Formula  Symmetry  Case  Method  Remark  Result  expt.
C$_{2}$Si$_{7}$Sn$_{3}$  #156  -  DFT-r2SCAN  -  density of states within about 0.4 eV of the Fermi level 0.193 states/eV per atom  -
GeSi$_{3}$Sn$_{4}$  #6  -  DFT-PBE  -  lattice constant a 7.460 Å; lattice constant b 4.288 Å; lattice constant c 7.520 Å; density 4.624 g/cm³; mean distance to the nearest neighbour 2.568 Å; β of the conventional cell 109.5 °  -
KFeCl3  Pnma  +1.5% biaxial strain in the (010) plane  MACE-MPA-0 (machine-learned potential)  -  volume 25.7 Å³ per atom  unstrained KFeCl3 (Pnma): volume = 23.70 Å³/atom (diffraction)
PbSnSSe  P4/mmm  -  DFT (LDA)  -  volume 25.1 Å³ per atom  -
monoclinic Ga2S3  Cc  -  PET-MAD-S 1.6 (machine-learned potential)  -  volume 21.9 Å³ per atom  volume = 21.34 Å³/atom (294 K, diffraction)
GeSi7  Amm2  -1% biaxial strain in the (100) plane  DFT-PBEsol  -  calculated band gap 0.29 eV  -
BaCu$_{3}$O$_{4}$  #65  +3% biaxial (001) strain at constant perpendicular cell length  DFT (LDA)  doubtful  energy relative to the unstrained cell 30.83 meV/atom  -
MoSTe  -  sheet, +3% biaxial strain in its plane  DFT (LDA)  doubtful  electron affinity 3.91 eV  -
Al$_{7}$NiPt$_{2}$Ru$_{4}$  #99  -  MACE-MPA-0 (machine-learned potential)  -  volume 13.6 Å³ per atom  -
ClRb  #225  at the lattice parameters of KCl  GW (G0W0@PBEsol)  -  calculated smallest direct gap 8.183 eV  unstrained ClRb (Fm-3m): band gap = 8.3 eV
O$_{2}$Sn  #5  -  LAK  -  calculated smallest direct gap 2.833 eV  O2Sn (P42/mnm): band gap = 3.6 eV (300 K, optical)
Hg$_{2}$MgSeTe$_{2}$  #156  +2.25% shear, axes [0001] and [11$\bar{2}$0]  DFT-PBE  -  energy relative to the unstrained cell 0.607 meV/atom; shear stress 0.256 GPa  -
MoO$_{9}$W$_{2}$  #65  -1.6% [001] uniaxial strain  PET-MAD-S 1.6 (machine-learned potential)  -  volume 14.7 Å³ per atom  -
Bi2ScAlO6  P4/mmm  -  HSEsol  -  calculated smallest direct gap 2.128 eV  -
zinc blende ZnS  F-43m  +2% biaxial strain in the (001) plane  PET-OMAD-S (machine-learned potential)  -  energy relative to the unstrained cell 4.148 meV/atom; mean in-plane stress, positive in tension 1.723 GPa  -
monoclinic C$_{5}$Nb$_{6}$  #12  +1.5% (010) biaxial strain  DFT-PBEsol  -  lattice constant a 5.531 Å; lattice constant b 9.332 Å; lattice constant c 5.517 Å; density 7.647 g/cm³; mean distance to the nearest neighbour 2.137 Å; shortest distance from Nb to its first shell of neighbours 2.115 Å  C5Nb6 (C2/m): a = 5.447, b = 9.435, c = 5.447 Å (diffraction, on the paper's own axes)
GeRu$_{4}$Si  #187  at the lattice parameters of Ni$_{4}$GeSi  DFT-PBEsol  -  density of states within about 0.2 eV of the Fermi level 1.045 states/eV per atom  -
WC-type MoN  P-6m2  -  DFT-r2SCAN  -  formation energy -0.41 eV per atom  MoN (phase not stated): formation enthalpy = -17 kcal/mol
AlCuI$_{4}$  -  2D sheet  DFT-PBE  doubtful  hole mass (harmonic mean over directions) 0.849 m_e  -
HfSn2SiO8  Pmmm  -2% biaxial strain in the (001) plane  HSE06@PBE  -  calculated band gap 3.87 eV  -
cubic GeTe  Fm-3m  -  DFT (LDA)  -  volume 25.5 Å³ per atom  volume = 26.81 Å³/atom (diffraction)
wurtzite AlP  #186  external pressure of 1 GPa  PBE+D3  -  static dielectric constant 10.3  AlP (F-43m) at ambient pressure: static permittivity = 9.8 (compilation)
rock-salt ScN  Fm-3m  +2% uniaxial strain along [001]  MACE-MPA-0+D3(BJ) (machine-learned potential)  -  volume 11.4 Å³ per atom  unstrained ScN (Fm-3m): volume = 11.39 Å³/atom (diffraction)
YScN2  P4/mmm  -  DFT-r2SCAN  -  lowest optical phonon at the zone centre (negative if imaginary) -136.5 cm⁻¹  -